With PBE, we obtain for SiGe7 (P3m1) a volume of 23 Å^3/atom.

With PBEsol, we obtain for RuZrSr2O6 (I4/m) (-1% equibiaxial strain in (001)) a volume of 13 Å^3/atom.

In the lab, unstrained SiC (P3m1) shows a volume of 10.34 Å³/atom (diffraction). With Tersoff (force field), we obtain for 21R-SiC (R3m) (+1.6% equibiaxial strain in (0001)) a volume of 11 Å^3/atom.

With bond-order (force field), we obtain for Cd2SeTe (Cm) (-2% biaxial strain in the (001) plane) a volume of 30 Å^3/atom.

With PBEsol, we obtain for AlTlHfAs2 (P-4m2) a volume of 26 Å^3/atom.

With LDA, we obtain for GaTlSeTe (Cm) a volume of 26 Å^3/atom.

Calculations on MgCd3Se2Te2 (P3m1) with SevenNet-l3i5+D3(BJ) (machine-learned potential) yield a volume of 31 Å^3/atom.

Calculations on TaAs (P-6m2) (+1.5% biaxial strain in the (0001) plane) with optB88-vdW yield a volume of 18 Å^3/atom.

Calculations on W3NbSSe7 (P3m1) (-1% [1-100] uniaxial strain) with PBE+D3(BJ) yield a volume of 20 Å^3/atom.

As measured, unstrained TiO2 (P42/mnm) has a volume of 10.41 Å³/atom (diffraction). Calculations on rutile (TiO2) (-1.5% equibiaxial strain in (100)) with r2SCAN yield a volume of 10 Å^3/atom.

Calculations on Ta2W3CN4 (Cm) with PBEsol yield a volume of 10 Å^3/atom.

When Ga2O3 (C2/m) is measured, the volume is 10.44 Å³/atom (273 K, diffraction). With PBEsol, we obtain for alpha-Ga2O3 a volume of 10 Å^3/atom.

In experiments on MnBaO3 (R-3m), the volume is 12.93 Å³/atom (diffraction). With MACE-MPA-0+D3(BJ) (machine-learned potential), we obtain for 9R-MnBaO3 (remark: not the ground state) a volume of 13 Å^3/atom.

With PET-OMat-S (machine-learned potential), we obtain for NbTaK2O6 (Pm) (+1.5% [001] uniaxial strain) a volume of 13 Å^3/atom.

With LDA, we obtain for Al8P7As (R3m) a volume of 20 Å^3/atom.

With MACE-MPA-0+D3(BJ) (machine-learned potential), we obtain for In3ScN4 (Pm-3m) a volume of 12 Å^3/atom.